Computed values

RaSr2OsO6(O2) [P2/m] by HSE06 -> calculated band-gap energy 1.2 eV
SnNb2 [I4/mmm] by r²SCAN -> calculated band-gap energy 0.0 eV
tetragonal perovskite SnTiO3 by HSE06 -> calculated band-gap energy 2.1 eV; vs measured: SnTiO3 (R-3): band gap 1.82 eV (powder, diffuse reflectance)
UK3Te4 [P2/c] by r²SCAN+rVV10 -> calculated band-gap energy 0.9 eV
IrRh2 [I4/mmm] by r²SCAN -> calculated band-gap energy 0.0 eV
InBi3Te6 [Cmc21] by HSE06 -> calculated band-gap energy 0.7 eV
Cs5GaAs2 [R-3m] by r²SCAN+rVV10 -> calculated band-gap energy 0.0 eV
C2H2F5N3S [P21/c] by HSE06 -> calculated band-gap energy 6.0 eV
C13H14O3S [P-1] by HSE06 -> calculated band-gap energy 4.2 eV
Zr4PrLa3O14 [R-3m] by HSE06 (remark: 4f levels left out) -> calculated band-gap energy 5.5 eV
NbHf2Te [P4/mmm] by r²SCAN -> calculated band-gap energy 0.0 eV
(NO2)PF6 [Cmmm] by HSE06 -> calculated band-gap energy 5.6 eV
CaNpTcO6 [P-31c] by HSE06 -> calculated band-gap energy 2.3 eV
Co3NiAlGe3 [R3] by HSE06 -> calculated band-gap energy 0.0 eV
SrPa2S6 [P-31m] by HSE06 -> calculated band-gap energy 2.9 eV
In3Pt2ScY2 [Amm2] by r²SCAN -> calculated band-gap energy 0.0 eV
GaPd8Ca3 [R3m] by r²SCAN -> calculated band-gap energy 0.0 eV
PtPd14Ni [Amm2] by HSE06 -> calculated band-gap energy 0.0 eV
CaB4O6F2 [P-1] by HSE06 -> calculated band-gap energy 7.7 eV
AlIn2Y2 [P4/mbm] by r²SCAN -> calculated band-gap energy 0.0 eV
MnTi(PO4)2 [R3] by HSE06 -> calculated band-gap energy 2.2 eV
Pd2CaAs2 [P4/nmm] by r²SCAN -> calculated band-gap energy 0.0 eV; vs measured: Pd2CaAs2 (I4/mmm): band gap 0 eV (a metal, no gap)
Al3Ga3Ag [P-1] by r²SCAN -> calculated band-gap energy 0.0 eV
NaCo2TeO6 [R3] by HSE06 -> calculated band-gap energy 3.9 eV
OsGaSrO6 [P312] by HSE06 -> calculated band-gap energy 1.4 eV
Bi3Pt4Sr2Sb [P-4m2] by HSE06 -> calculated band-gap energy 0.0 eV
C13H13N5S [P-1] by r²SCAN+rVV10 -> calculated band-gap energy 2.8 eV
C3H16F7N [P63] by HSE06 -> calculated band-gap energy 9.5 eV
C16H14CuN8 [P21/c] by HSE06 -> calculated band-gap energy 3.4 eV
PtNa2S2 [Cmc21] by HSE06 -> calculated band-gap energy 2.2 eV
Al2CaSr2P4 [C2/m] by HSE06 -> calculated band-gap energy 1.0 eV
Cu6Rh2Ni [P-1] by r²SCAN -> calculated band-gap energy 0.0 eV